formula  symmetry  method  volume [Å³ per atom]  observed
Mg2Pd4Cu2B  #139  r2SCAN meta-GGA  13.8  -
Ba2SnS5  P21/c  r2SCAN+rVV10  26.9  -
nickel selenide (NiSe)  #136  r2SCAN meta-GGA  18.8  NiSe (P63/mmc): volume 15.55 Å³/atom (diffraction)
CaIr4Ge6  #121  r2SCAN meta-GGA  17.8  -
Rb2ZnNp2S6  #12  r2SCAN+rVV10  28.6  -
Zr2Mn  #12  r2SCAN meta-GGA  20.6  -
CaAlAs  #63  r2SCAN meta-GGA  24.2  -
VCrCo  #129  r2SCAN meta-GGA  12.2  -
Hf2NbSb  #123  r2SCAN meta-GGA  20.6  -
CuMgAs2O7  #14  r2SCAN meta-GGA  12.0  -
CaZr2H7  #107  r2SCAN meta-GGA  9.1  -
TlCoS4  #2  r2SCAN+rVV10  22.5  -